Computed values

Calculations on body-centered cubic molybdenum (+2% axial strain in the [111] direction) with r²SCAN yield a density of states within about 0.2 eV of the Fermi level of 0.566 states/eV per atom, a mean Fermi velocity of 8.400 10⁵ m/s, a Drude plasma energy (mean over directions) of 8.591 eV, a Drude plasma energy (in the basal plane) of 8.575 eV, a Drude plasma energy (along c) of 8.623 eV and a resistivity times mean free path, ρλ (mean over directions) of 6.301 10⁻¹⁶ Ω m². Experiment gives Mo (Im-3m) a product of resistivity and mean free path of 7.7 10⁻¹⁶ Ω m² (film, 295 K, by Fuchs' model, Fuchs-Sondheimer fit of resistivity against thickness). Experiment gives unstrained Mo (Im-3m) a plasma energy of 7.46 eV (by Drude fit to optical constants), a plasma energy of 5.78 eV (from infrared Drude fit, optical) and a plasma energy of 7.46 eV (Drude fit by eye to infrared optical constants).
Calculations on indium(II) telluride-II with r²SCAN yield a density of states within about 0.2 eV of the Fermi level of 0.473 states/eV per atom, a mean Fermi velocity of 9.550 10⁵ m/s, a Drude plasma energy (mean over directions) of 6.622 eV and a resistivity times mean free path, ρλ (mean over directions) of 12.16 10⁻¹⁶ Ω m².
Calculations on intermetallic AlCu$_3$ (Pmmm) with RPBE yield a density of states within about 0.2 eV of the Fermi level of 0.291 states/eV per atom and a mean Fermi velocity of 10.04 10⁵ m/s.
With r²SCAN, we obtain for intermetallic PtCuAl$_2$ (P4/mmm) a density of states within about 0.2 eV of the Fermi level of 0.234 states/eV per atom, a mean Fermi velocity of 10.71 10⁵ m/s, a Drude plasma energy (mean over directions) of 7.548 eV, a Drude plasma energy (in the basal plane) of 7.277 eV, a Drude plasma energy (along c) of 8.063 eV and a resistivity times mean free path, ρλ (mean over directions) of 9.819 10⁻¹⁶ Ω m².
With r²SCAN, we obtain for C15 Rh$_2$La (remark: doubtful) a density of states within about 0.2 eV of the Fermi level of 0.459 states/eV per atom.
With revPBE+D3(BJ), we obtain for LaAlGe (I41md) (remark: doubtful) a density of states within about 0.2 eV of the Fermi level of 0.172 states/eV per atom.
Calculations on intermetallic BiIn$_2$ (Fm-3m) (lattice fixed to that of AuIn$_2$) with MS2 (remark: doubtful) yield a density of states within about 0.2 eV of the Fermi level of 0.553 states/eV per atom.
With r²SCAN, we obtain for gray tin (elemental tin) a density of states within about 0.2 eV of the Fermi level of 0.032 states/eV per atom.
Calculations on the titanium vanadium carbide TiVC$_2$ (P4/mmm) with PBEsol yield a density of states within about 0.2 eV of the Fermi level of 0.415 states/eV per atom, a mean Fermi velocity of 4.402 10⁵ m/s, a shear modulus (Hill average) of 214.2 GPa, a Young's modulus (Hill average) of 517.4 GPa, an elastic constant C11 of 569.1 GPa and an elastic constant C12 of 186.9 GPa.
With LDA (VWN), we obtain for A15 PtV$_3$ a density of states within about 0.2 eV of the Fermi level of 1.473 states/eV per atom.
Calculations on the scandium gallium indium nitride ScGa$_2$InN$_4$ (Cmmm) with r²SCAN yield a density of states within about 0.2 eV of the Fermi level of 0.067 states/eV per atom.
With PBE, we obtain for bcc wolfram ((111)-plane biaxial strain: +2%, cell clamped out of plane) a density of states within about 0.2 eV of the Fermi level of 0.453 states/eV per atom, a mean Fermi velocity of 7.839 10⁵ m/s, a Drude plasma energy (mean over directions) of 7.365 eV, a Drude plasma energy (in the basal plane) of 7.324 eV, a Drude plasma energy (along c) of 7.446 eV and a resistivity times mean free path, ρλ (mean over directions) of 8.685 10⁻¹⁶ Ω m². In the lab, W (Im-3m) shows a product of resistivity and mean free path of 10.1 10⁻¹⁶ Ω m² (film, by Fuchs' model, Fuchs-Sondheimer fit of resistivity against thickness). In the lab, unstrained W (Im-3m) shows a plasma energy of 7 eV (infrared surface-wave interferometry), a plasma energy of 6.41 eV (Drude fit by eye to infrared optical constants) and a plasma energy of 6.2 eV (295 K, Drude fit).
With PBEsol, we obtain for the hafnium zirconium niobium nitride HfZr$_2$NbN$_4$ (P-6m2) a density of states within about 0.2 eV of the Fermi level of 0.359 states/eV per atom, a shear modulus (Hill average) of 161.9 GPa, a Young's modulus (Hill average) of 408.2 GPa, an elastic constant C11 of 523.4 GPa, an elastic constant C12 of 158.8 GPa and an elastic constant C13 of 161.0 GPa.
With LDA, we obtain for the sodium mercury fluoride NaHgF$_2$ (R-3m) a density of states within about 0.2 eV of the Fermi level of 0.254 states/eV per atom and a mean Fermi velocity of 3.658 10⁵ m/s.
With PBEsol, we obtain for palladium monoselenide (P6$_3$/mmc) a density of states within about 0.2 eV of the Fermi level of 0.480 states/eV per atom, a mean Fermi velocity of 5.262 10⁵ m/s, a Drude plasma energy (mean over directions) of 5.064 eV, a Drude plasma energy (in the basal plane) of 4.436 eV, a Drude plasma energy (along c) of 6.129 eV and a resistivity times mean free path, ρλ (mean over directions) of 12.28 10⁻¹⁶ Ω m².
With PBEsol, we obtain for C40 niobium disilicide (P6$_4$22) a density of states within about 0.2 eV of the Fermi level of 0.391 states/eV per atom, a shear modulus (Hill average) of 149.8 GPa, a Young's modulus (Hill average) of 354.9 GPa, an elastic constant C11 of 374.2 GPa, an elastic constant C12 of 75.54 GPa and an elastic constant C13 of 82.79 GPa. When it is measured, the shear modulus is 153.2 GPa (single crystal, resonant ultrasound spectroscopy), the Young's modulus is 362.8 GPa (single crystal, resonant ultrasound spectroscopy), the C11 is 380.2 GPa (single crystal, resonant ultrasound spectroscopy), the C12 is 75.9 GPa (single crystal, resonant ultrasound spectroscopy) and the C13 is 88.3 GPa (single crystal, resonant ultrasound spectroscopy).
With LDA, we obtain for hexagonal hafnium diboride (strained +1.5% in shear between [1-100] and [11-20]) a density of states within about 0.2 eV of the Fermi level of 0.097 states/eV per atom, an energy relative to the unstrained cell of 1.924 meV/atom and a shear stress of 4.327 GPa.
With r2SCAN+rVV10, we obtain for AgAl3 (R-3m) a density of states within about 0.2 eV of the Fermi level of 0.323 states/eV per atom and a mean Fermi velocity of 11.28 10⁵ m/s.
Calculations on B1 columbium carbide (at p = 2.5 GPa) with r²SCAN yield a density of states within about 0.2 eV of the Fermi level of 0.343 states/eV per atom and a mean Fermi velocity of 8.650 10⁵ m/s.
Calculations on AlInNSb (R3m) with PBEsol yield a density of states within about 0.2 eV of the Fermi level of 0.235 states/eV per atom, a Drude plasma energy (mean over directions) of 3.071 eV, a Drude plasma energy (in the basal plane) of 3.418 eV, a Drude plasma energy (along c) of 2.220 eV, a resistivity times mean free path, ρλ (mean over directions) of 33.22 10⁻¹⁶ Ω m² and a resistivity times mean free path, ρλ (in the basal plane) of 27.88 10⁻¹⁶ Ω m².
Calculations on WC-type molybdenum monocarbide (at p = 10 GPa) with r²SCAN yield a density of states within about 0.2 eV of the Fermi level of 0.181 states/eV per atom and a mean Fermi velocity of 6.079 10⁵ m/s.
Calculations on CsCl-type AgMg with PBEsol yield a density of states within about 0.2 eV of the Fermi level of 0.280 states/eV per atom, a mean Fermi velocity of 12.72 10⁵ m/s, a shear modulus (Hill average) of 31.95 GPa, a Young's modulus (Hill average) of 83.64 GPa, an elastic constant C11 of 91.04 GPa and an elastic constant C12 of 63.86 GPa. Experiment gives it a C11 of 87.2 GPa (beta', single crystal, 77 K) and a C12 of 59.3 GPa (beta', single crystal, 77 K).
Calculations on B32 lithium aluminide with r²SCAN yield a density of states within about 0.2 eV of the Fermi level of 0.135 states/eV per atom, a Drude plasma energy (mean over directions) of 2.514 eV and a resistivity times mean free path, ρλ (mean over directions) of 42.08 10⁻¹⁶ Ω m².
With WC, we obtain for titanium (P6/mmm) (strained +1.5% in shear between [11-20] and [0001]) a density of states within about 0.2 eV of the Fermi level of 0.972 states/eV per atom and a mean Fermi velocity of 2.286 10⁵ m/s.
With TPSS, we obtain for HfNi2Al (Fm-3m) (on the lattice of HfPd2Al) a density of states within about 0.2 eV of the Fermi level of 0.782 states/eV per atom, a mean Fermi velocity of 3.722 10⁵ m/s and a largest spin moment on one atom of 0.000 μB.
Calculations on beryllium (P6$_3$/mmc) with PBE yield a density of states within about 0.2 eV of the Fermi level of 0.075 states/eV per atom, a Drude plasma energy (mean over directions) of 5.811 eV, a Drude plasma energy (in the basal plane) of 6.194 eV, a Drude plasma energy (along c) of 4.956 eV, a resistivity times mean free path, ρλ (mean over directions) of 18.39 10⁻¹⁶ Ω m² and a resistivity times mean free path, ρλ (in the basal plane) of 16.61 10⁻¹⁶ Ω m².
Calculations on In (I4/mmm) (at 1.5 GPa) with PBEsol yield a density of states within about 0.2 eV of the Fermi level of 0.432 states/eV per atom, a mean Fermi velocity of 15.46 10⁵ m/s, a Drude plasma energy (mean over directions) of 11.05 eV, a Drude plasma energy (in the basal plane) of 11.27 eV, a Drude plasma energy (along c) of 10.59 eV and a resistivity times mean free path, ρλ (mean over directions) of 6.722 10⁻¹⁶ Ω m². As measured, In (I4/mmm) at ambient pressure has a plasma energy of 10.9 eV (unrestricted Drude plus two-Lorentz fit).
Calculations on NiAs-type PtSb with PBEsol+SOC yield a density of states within about 0.2 eV of the Fermi level of 0.454 states/eV per atom and a mean Fermi velocity of 7.047 10⁵ m/s.
With PBEsol, we obtain for SnCdSeTe (P3m1) a density of states within about 0.2 eV of the Fermi level of 0.063 states/eV per atom.
Calculations on intermetallic Mo$_3$Ru$_2$Al (P4/mmm) with r²SCAN yield a density of states within about 0.2 eV of the Fermi level of 0.713 states/eV per atom, a Drude plasma energy (mean over directions) of 6.072 eV, a Drude plasma energy (in the basal plane) of 7.006 eV, a Drude plasma energy (along c) of 3.528 eV, a resistivity times mean free path, ρλ (mean over directions) of 7.761 10⁻¹⁶ Ω m² and a resistivity times mean free path, ρλ (in the basal plane) of 5.838 10⁻¹⁶ Ω m².
With r²SCAN, we obtain for palladium (Fm-3m) ((001)-plane biaxial strain: +2.25%, cell clamped out of plane) a density of states within about 0.2 eV of the Fermi level of 2.152 states/eV per atom, a mean Fermi velocity of 2.751 10⁵ m/s, a Drude plasma energy (mean over directions) of 6.965 eV, a Drude plasma energy (in the basal plane) of 6.970 eV, a Drude plasma energy (along c) of 6.953 eV and a resistivity times mean free path, ρλ (mean over directions) of 4.615 10⁻¹⁶ Ω m². Experiment gives unstrained Pd (Fm-3m) a plasma energy of 6.5 eV (crystalline, Drude fit), a plasma energy of 5.46 eV (Drude fit by eye to infrared optical constants) and a plasma energy of 5.67 eV (from infrared Drude fit, optical).
With r²SCAN, we obtain for rock-salt TiN (Fm-3m) (at 2.5 GPa) a density of states within about 0.2 eV of the Fermi level of 0.406 states/eV per atom and a mean Fermi velocity of 7.326 10⁵ m/s.